Calculated properties

[vdW-DF-C09] W2S3Te (No. 156): volume = 19.1 Å³ per atom
[LDA] Cd5Hg3Te8 (No. 6) (remark: doubtful: the gap is so narrow that the bands may be crossed or inverted): calculated smallest direct gap = 0.019 eV
[MS2] Ru2Co2Cu3Al7 (No. 99), P = 12 GPa: net magnetic moment = 0.03 μB per atom
[PBE] LiNbS3 (No. 161), biaxially strained by -3% in the (0001) plane: calculated smallest direct gap = 0.921 eV
[PBEsol] Mn3O4 (Fd-3m), at 8 GPa: largest spin moment on one atom = 3.445 μB [experiment: Mn3O4 (hausmannite, I41/amd) at ambient pressure: ordered moment 3.17 μB (for Mn, 29 K, octahedral B' site)]
[PET-OMAD-S (machine-learned potential)] CsKMgTe2 (P-4m2): elastic constant C44 = 5.88 GPa, Poisson's ratio (Hill average) = 0.341, longitudinal speed of sound in a polycrystal = 2.879 km/s, transverse speed of sound in a polycrystal = 1.415 km/s, elastic Debye temperature = 137.6 K
[PBE0@PBE] Al3P2As (No. 156), biaxially strained by +0.8% in the (0001) plane: calculated smallest direct gap = 3.735 eV
[LDA] Sb2S3 (antimony(III) sulfide) (No. 169), P = 2 GPa: volume = 24.9 Å³ per atom [experiment: Sb2S3 (Pnma) at ambient pressure: volume 24.30 Å³/atom (diffraction)]
[PBE] V3MoRu2B (No. 227): formation energy = -0.07 eV per atom
[PET-OMat-S (machine-learned potential)] MgSc7 (No. 187), biaxially strained by +1.2% in the (0001) plane: energy relative to the unstrained cell = 2.151 meV/atom, mean in-plane stress, positive in tension = 1.149 GPa
[PBEsol] CrSBr (chromium thiobromide) (No. 59): largest spin moment on one atom = 2.777 μB [experiment: ordered moment 3.09 μB (orthorhombic FeOCl-type, for Cr, 1.8 K, neutron powder diffraction)]
[LDA] WVS2Se2 (No. 187): density of states within about 0.2 eV of the Fermi level = 0.563 states/eV per atom, largest spin moment on one atom = 0.001 μB
[PBE] CSi7 (No. 215) (remark: doubtful): density of states within about 0.2 eV of the Fermi level = 0.047 states/eV per atom
[vdW-DF-cx] La3Tl (No. 221), biaxially strained by +2.4% in the (001) plane: density of states within about 0.2 eV of the Fermi level = 1.417 states/eV per atom, mean Fermi velocity = 2.607 10⁵ m/s
[MS2] Mo2S3Se, nanosheet, biaxial in-plane strain ε = -0.5% (remark: doubtful): electron affinity = 3.89 eV
[rSCAN] Pb5C2Ge2Sn (No. 160): density of states within about 0.2 eV of the Fermi level = 0.377 states/eV per atom